Computed values

hexagonal Co5Ni2SiGe3 (P-6m2), at 3 GPa by GGA-PBEsol => volume 11.4 Å³/atom
tetragonal SiO2 (I4/mmm) by non-SCC DFTB (tight binding) => volume 16.7 Å³/atom; vs measured: SiO2 (P3221): volume = 12.54 Å³/atom (diffraction)
hexagonal ordered ScIn0.5Al0.5O3 (P-6m2) by SevenNet-l3i5+D3(BJ) (machine-learned potential) => volume 11.8 Å³/atom
PbSiC2 (P3m1), P3m1 order with 25% unlike pairs by GGA-PBE => volume 14.4 Å³/atom
rhombohedral PdCoSi4 (R-3m), at 10 GPa by rVV10 => volume 13.9 Å³/atom
tetragonal Cd2ZnTe3 (I-4m2), at 1 GPa by SevenNet-0+D3(BJ) (machine-learned potential) => volume 31.7 Å³/atom
monoclinic W2MoS3Se3 (Cm) by PET-OMat-S+D3(BJ) (machine-learned potential) => volume 18.8 Å³/atom
rhombohedral Ag2Cu2Al (R3m), +3.6% uniaxial strain along [0001] by BLYP => volume 16.3 Å³/atom
orthorhombic LiHS (Ama2) by SevenNet-0 (machine-learned potential) => volume 16.2 Å³/atom; vs measured: volume = 15.90 Å³/atom (diffraction)
rhombohedral ordered Sn0.2Ge0.2Si0.6 (R3m), +1% biaxial strain in the (0001) plane by GFN1-xTB (tight binding) => volume 24.7 Å³/atom
GdFeO3-type BaZrS3, -3% biaxial strain in the (010) plane by GGA-PBE => volume 24.4 Å³/atom
ZrTiN2 (P4/mmm), +2.4% biaxial strain in the (001) plane by MACE-MPA-0 (machine-learned potential) => volume 11.5 Å³/atom
cubic ordered Cd0.25Zn0.75S (P-43m) by GGA-PBEsol => volume 20.6 Å³/atom
hexagonal LaCu2 (P6/mmm) by r²SCAN => volume 20.6 Å³/atom; vs measured: volume = 20.76 Å³/atom (diffraction)
Cd2TiSnO6 (R3), +1% biaxial strain in the (0001) plane by GGA-PBEsol => volume 12.6 Å³/atom
WC-type MoN (P-6m2) by PET-OMAD-S (machine-learned potential) => volume 9.9 Å³/atom; vs measured: MoN (P63mc): volume = 10.01 Å³/atom (diffraction)
monoclinic ordered Sb2S1.5Se1.5 (Pm), +0.5% uniaxial strain along [010] by r²SCAN+D3(BJ) => volume 26.1 Å³/atom
trigonal ordered InSe0.75S0.25 (P3m1) by LDA => volume 27.1 Å³/atom
Cs2LiGaI6 (P4/mmm) by WC => volume 37.4 Å³/atom
tetragonal Ba3In2O6 (I4/mmm) by SevenNet-l3i5 (machine-learned potential) => volume 18.1 Å³/atom; vs measured: volume = 17.29 Å³/atom (diffraction)
monoclinic ordered Ga0.5Al0.5P0.25As0.75 (Cm) by GFN1-xTB (tight binding) => volume 22.5 Å³/atom
monoclinic ordered Cd0.25Hg0.25Zn0.5S (Cm) by Stillinger-Weber (force field) => volume 22.2 Å³/atom
tetragonal PbGe3 (P-4m2) by PBEsol+SOC => volume 27.4 Å³/atom
monoclinic ordered GeS0.25Se1.75 (C2), +1% biaxial strain in the (010) plane by r²SCAN => volume 28.1 Å³/atom